{"compound": "cubic Cs4H3F", "space_group": "Pm-3m", "method": "DFT-PBEsol", "E_form [eV/atom]": -0.81}
{"compound": "BN", "space_group": "F-43m", "system": "at 2 GPa", "method": "GW (G₀W₀@PBE)", "computed E_gap [eV]": 6.06, "expt.": "BN (zincblende, F-43m) at ambient pressure: band gap = 6.4 eV (300 K, indirect)"}
{"compound": "orthorhombic FeP2 (iron diphosphide)", "space_group": "Pnnm", "system": "cell parameters taken from RuP2", "method": "DFT-PBEsol", "remark": "doubtful: the gap is so narrow that the bands may be inverted", "harmonic mean of the directional hole effective masses [m₀]": 2.250}
{"compound": "CuAu-ordered GaP0.5As0.5", "system": "biaxially strained by -1% in the (001) plane", "method": "DFT-PBEsol", "lattice constant a [Å]": 3.883, "lattice parameter c [Å]": 5.598, "volumetric mass density [g/cm³]": 4.828, "avg. NN distance rNN [Å]": 2.378, "distance from arsenic to the closest atom in its first coordination shell [Å]": 2.424, "maximum first-shell bond length around arsenic [Å]": 2.424}
{"compound": "tetragonal LuNiBC", "space_group": "P4/nmm", "method": "DFT-PBEsol", "DOS near EF (about ±0.2 eV) [states/eV per atom]": 0.196}
{"compound": "Pb", "space_group": "Fm-3m", "system": "at 1 GPa", "method": "DFT-PBEsol", "cell volume per atom [Å^3/atom]": 29.5, "expt.": "Pb (Fm-3m) at ambient pressure: volume = 30.32 Å³/atom (diffraction)"}
{"compound": "half-Heusler titanium nickel tin", "system": "at 5 GPa", "method": "DFT-PBE", "computed direct band gap [eV]": 1.225}
{"compound": "fluorite-type strontium chloride", "system": "biaxially strained by +3% in the (001) plane", "method": "GW (G₀W₀@LDA)", "computed direct band gap [eV]": 7.668, "expt.": "unstrained SrCl2 (Fm-3m): band gap = 7.5 eV"}
{"compound": "tetragonal In (indium)", "space_group": "I4/mmm", "system": "at 1.5 GPa", "method": "DFT-PBE", "cell volume per atom [Å^3/atom]": 26.5, "expt.": "In (I4/mmm) at ambient pressure: volume = 26.14 Å³/atom (diffraction)"}
{"compound": "B20 cobalt monosilicide", "space_group": "P213", "system": "at 4.5 GPa", "method": "HSEsol", "computed E_gap [eV]": 0.00}
{"compound": "cubic Pd (palladium)", "space_group": "Fm-3m", "system": "+2.25% biaxial strain parallel to (001), zero out-of-plane strain", "method": "GFN1-xTB (tight binding)", "strain energy per atom [meV/atom]": 14.85, "direction-averaged in-plane stress σip (positive for tension) [GPa]": 6.001}
{"compound": "ilmenite-type sodium niobate", "method": "PET-OMAD-S (machine-learned potential)", "bulk modulus K [GPa]": 79, "expt.": "NaNbO3 (Pbcm): bulk modulus = 157.5 GPa (298 K)"}
{"compound": "B1 calcium sulfide", "method": "PW91", "electron effective mass [m₀]": 0.42}
{"compound": "trigonal HfNbN", "space_group": "P3m1", "system": "cell parameters taken from HfMoN", "method": "DFT-PBEsol", "DOS near EF (about ±0.2 eV) [states/eV per atom]": 0.262, "average vF [10⁵ m/s]": 3.632, "Drude ħω_p (rms average over x, y and z) [eV]": 2.770, "intraband plasma frequency ωp (E ∥ ab) [eV]": 2.675, "c-axis Drude plasma frequency [eV]": 2.951, "orientation-averaged ρλ product [10⁻¹⁶ Ω m²]": 28.88}
{"compound": "cubic LaPb3", "space_group": "Pm-3m", "method": "DFT-r2SCAN", "remark": "doubtful", "average vF [10⁵ m/s]": 5.407}
{"compound": "cubic indium phosphide", "space_group": "F-43m", "system": "at 6 GPa", "method": "DFT (LDA)", "electron effective mass [m₀]": 0.07, "expt.": "InP (F-43m) at ambient pressure: electron mass = 0.075 m_e (band edge)"}